Simulation summary

PBEsol run on AlO6Sr2Ta (C2/m, #12), +3% [010] uniaxial strain finished: volume = 12.0 Å³/atom
PBEsol run on Cu2S (P43212), -0.5% uniaxial strain along [110] (remark: doubtful) finished: harmonic mean of the directional hole effective masses = 0.952 m_e; vs lab value: unstrained Cu2S (γ): hole mass 1.7 m_e (300 K)
PBE run on HfN6Ta5 (P-31m, #162), lattice fixed to that of Ta5MoN6 finished: mean nearest-neighbor separation = 2.225 angstrom, average of the 6 shortest interatomic distances from the Hf site = 2.251 angstrom
PBEsol run on AuBi2Cu5Sn4 (Cm, #8), -0.75% equibiaxial strain in (001) finished: theoretical band gap = 0.00 eV
LDA run on GeSe2Sn (Pmc2_1, #26), +1.5% biaxial strain parallel to (001), zero out-of-plane strain finished: harmonic mean of the directional hole effective masses = 0.408 m_e
vdW-DF-C09 run on MoS4Sn (P2_1/m, #11), -1.5% equibiaxial strain in (001) finished: electronic DOS in a window of about ±0.4 eV centered on the Fermi energy = 0.243 states/eV per atom
MEAM (force field) run on rock-salt TiN (Fm-3m), -0.75% uniaxial strain along [111] finished: ΔE vs. the undeformed cell = 0.781 meV/atom, applied uniaxial stress (σ > 0 for tension) = -3.496 GPa
PBE run on Mg4Se3Te (P-43m, #215) finished: theoretical band gap = 2.11 eV
HSE06@PBE run on wurtzite GaN (P6_3mc, #186), +2.4% equibiaxial strain in (0001) finished: theoretical smallest valence-to-conduction band gap at the same k-point = 2.571 eV; vs lab value: unstrained GaN (wurtzite, P63mc): band gap 3.4 eV (at Γ)
LDA run on RhPd2Ni (Pmm2), on the lattice of CoPd2Ni finished: net spin moment = 0.00 μB per atom
PBE run on AlB2InN4 (Pm, #6) finished: lowest zone-center optical phonon frequency (negative if imaginary) = 87.12 cm⁻¹
PBE run on AuLi5Cl6 (R3), +1.2% uniaxial strain along [0001] finished: mean ε_trans = -0.456 %
GFN1-xTB (tight binding) run on ZB InP finished: arithmetic mean of the Voigt and Reuss shear moduli = 25.82 GPa, aggregate Young's modulus Y (VRH) = 68.76 GPa, C11 = 91.24 GPa, C12 = 56.44 GPa, C44 = 33.64 GPa, isotropic Poisson ratio (VRH) = 0.332; vs lab value: shear modulus 34.3 GPa (isotropic average of measured elastic constants), Young's modulus 86 GPa, C11 102 GPa (zincblende), C12 56.1 GPa, C44 45.6 GPa (zincblende, 300 K), Poisson's ratio 0.36
PBEsol run on GeO8Si2Zr (Cmm2, #35) finished: volume = 9.4 Å³/atom
PBE run on h-NSc, starting from the P63/mmc structure finished: B_0 = 161 GPa; vs lab value: NSc (Fm-3m): bulk modulus 221 GPa (powder, synchrotron XRD in a diamond anvil cell to 53.9 GPa)
GLLB-SC run on HfZrTi2O8 (Pm), +2% uniaxial strain along [001] finished: theoretical band gap = 5.95 eV
LDA run on N3Nb2V (P-6m2, #187) finished: electronic DOS in a window of about ±0.2 eV centered on the Fermi energy = 0.152 states/eV per atom
r2SCAN run on AuInSb2 (P-4m2, #115) finished: electronic DOS in a window of about ±0.2 eV centered on the Fermi energy = 0.483 states/eV per atom, mean Fermi speed = 6.983 10⁵ m/s, arithmetic mean of the Voigt and Reuss shear moduli = 8.11 GPa, aggregate Young's modulus Y (VRH) = 23.15 GPa, C11 = 74.30 GPa, C12 = 35.46 GPa
PBEsol run on N2SSiSr6 (P4/mmm, #123) (remark: without LO-TO splitting) finished: top zone-centre optical mode = 439 cm⁻¹
PBEsol run on B2 MnPd (Pm-3m) (remark: not the ground state) finished: volumetric mass density = 9.267 g/cm3, mean nearest-neighbor separation = 2.658 angstrom, lattice parameter a = 3.069 angstrom, average of the 8 shortest interatomic distances from the Pd site = 2.658 angstrom; vs lab value: a = 3.15 Å (diffraction)
LDA run on Pt2GePb (Pmn21) finished: theoretical band gap = 0.00 eV
PBE+D4 run on 3C-SiC (F-43m) (remark: doubtful: the result may have an error that comes from the set-up or the analysis) finished: conduction-band effective mass = 0.29 m_e; vs lab value: electron mass 0.31 m_e (zincblende)
PBEsol run on GeTe, two-dimensional (2D) nanosheet, +2% equibiaxial in-plane strain finished: ionisation energy = 4.34 eV
MACE-MPA-0+D3(BJ) (machine-learned potential) run on K3TaSb2O9 (P-3m1) finished: volume = 12.8 Å³/atom
PBEsol run on Ca3SeTe2 (P-6m2, #187) (remark: without LO-TO splitting) finished: top zone-centre optical mode = 255 cm⁻¹
PBE run on Hf2N3Zr2 (R3m, #160), +1.6% equibiaxial strain in (0001) finished: lattice parameter a = 3.272 angstrom, lattice constant c = 31.62 angstrom, volumetric mass density = 9.880 g/cm3, mean nearest-neighbor separation = 2.277 angstrom, shortest Hf–neighbor distance in the first coordination shell = 2.255 angstrom, distance from Hf to its farthest first-shell neighbor = 2.305 angstrom
LDA run on K2AgBr3 (P-3m1) finished: ΔE_f = -1.47 eV atom⁻¹
MACE-MPA-0 (machine-learned potential) run on NbO6Pb2Sc (Pmm2, #25) finished: lowest zone-center optical phonon frequency (negative if imaginary) = -87.98 cm⁻¹
AM05 run on CoFe2Ni2 (R3m, #160) finished: net spin moment = 1.58 μB per atom
PBEsol run on SiTiV (F-43m, #216) (remark: doubtful: the cell is unstable against strain in DFT) finished: C11 = 79.70 GPa, C12 = 113.1 GPa, C44 = 2.60 GPa
PET-OMat-S (machine-learned potential) run on CHfMoN (Pm, #6) finished: ΔE_f = -0.63 eV atom⁻¹
TPSS run on In5NSb4 (R3m, #160) finished: electronic DOS in a window of about ±0.2 eV centered on the Fermi energy = 0.183 states/eV per atom